Ba5SrLa2Cd8 in #139 by hybrid DFT (HSE06) => calculated band gap 0.00 eV
scheelite-type BaMoO4 in I41/a, -3% biaxial strain in the (001) plane by rSCAN => calculated band gap 4.64 eV; vs measured: unstrained BaMoO4 (scheelite, I41/a): optical gap = 4.5 eV (powder, ball-milled 5 h at 500 rpm, crystallite size 24 nm, UV-Vis absorption)
FeIn4 in #229, spins parallel by DFT (PBEsol) => calculated band gap 0.00 eV
Fe4STe3 in #99, +4.5% biaxial strain in the (001) plane by hybrid DFT (HSE06) => calculated band gap 0.00 eV
Cr3NbHf2N6 in P3m1, at 7.5 GPa by HSEsol => calculated band gap 0.00 eV
post-perovskite MgGeO3 in #63, -1% biaxial strain in the (001) plane by TASK => calculated band gap 4.90 eV; vs measured: unstrained MgGeO3 (Pbca): optical gap = 5.68 eV (polycrystal, 295 K, diffuse reflectance)
Li7TaO6 in #146, +1% biaxial strain in the (10-10) plane, other dimensions held by GLLB-SC => calculated band gap 7.38 eV
Ag5Cu3 in #38, +0.8% uniaxial strain along [010] by DFT (PBEsol) => calculated band gap 0.00 eV